Experiment gives unstrained ZrCo3B2 (P6/mmm) a volume of 10.39 Å³/atom (diffraction). Calculations on the zirconium cobalt boride ZrCo<sub>3</sub>B<sub>2</sub> (P6/mmm, no. 191) (uniaxial strain ε = -1% along [11-20]) with r2SCAN yield a volume of 10 Å³ per atom.

Calculations on intermetallic MgNb<sub>2</sub> (P6<sub>3</sub>/mmc, no. 194) with r²SCAN+rVV10 yield a density of states within about 0.2 eV of the Fermi level of 0.643 states/eV per atom.

With mBJ, we obtain for half-Heusler ZrCoBi a mean electron effective mass of 1.59 electron masses.

With PBE, we obtain for FeCo2Ni (P4mm) (on the lattice of FeCo2Pd) a net magnetic moment of 1.7 μB per atom.

With r²SCAN+rVV10, we obtain for the vanadium selenide VSe<sub>2</sub> (P-3m1, no. 164) (remark: not the ground state; doubtful) a net magnetic moment of 0.3 μB per atom.

With r2SCAN, we obtain for Ti<sub>2</sub>VCN<sub>2</sub> (P-3m1, no. 164) (remark: doubtful) a density of states within about 0.2 eV of the Fermi level of 0.458 states/eV per atom.

Calculations on the calcium tin selenide Ca<sub>3</sub>SnSe<sub>4</sub> (Pmmm, no. 47) with PBEsol yield a bulk modulus of 52 GPa.

With PBE, we obtain for defect chalcopyrite HgIn<sub>2</sub>Se<sub>4</sub> ((001) biaxial strain, ε = -1.5%) a hole mass (harmonic mean over directions) of 0.196 m_e, an energy relative to the unstrained cell of 1.434 meV/atom and a mean in-plane stress, positive in tension of -0.501 GPa.

Calculations on intermetallic PdNi<sub>3</sub> (C2/m, no. 12) (uniaxial strain ε = +0.8% along [001]) with PBE yield a lattice constant a of 8.109 Å, a lattice constant b of 3.639 Å, a lattice constant c of 7.363 Å, a density of 9.674 g/cm³, a mean distance to the nearest neighbour of 2.501 Å and a shortest distance from Pd to its first shell of neighbours of 2.545 Å.

With PBE, we obtain for the vanadium manganese arsenide VMn<sub>2</sub>As<sub>12</sub> (C2/c, no. 15) a largest spin moment on one atom of 0.950 μB.

With PBE+D3(BJ), we obtain for Sb4As3I3 (Cm) (+3% uniaxial strain along [001]) a calculated band gap of 0.0 eV.

With PBEsol, we obtain for intermetallic Co<sub>3</sub>Pt<sub>2</sub>Cu<sub>3</sub> (P-4m2, no. 115) (uniaxial strain ε = +0.75% along [001]) a volume of 12 Å³ per atom.